Calculated properties

Formula & Space group & Case & Theory & Result & lab value \\
\hline
tetragonal ordered NaMg₀.₅Zn₀.₅As & P4̄m2 & +1% biaxial strain in the (001) plane & PBEsol & energy relative to the unstrained cell 0.772 meV/atom; mean in-plane stress, positive in tension 0.819 GPa & - \\
Ni₂O₄Zn spinel & - & -1% biaxial strain in the (111) plane & PBEsol & calculated band gap 0.00 eV & - \\
α-Sn & Fd-3m & - & PET-OMat-S (machine-learned potential) & volume 36.8 Å³/atom & volume = 34.19 Å³/atom (diffraction) \\
Y2Mn2O7 & Fd-3m & - & vdW-DF-cx & calculated band gap 1.08 eV & - \\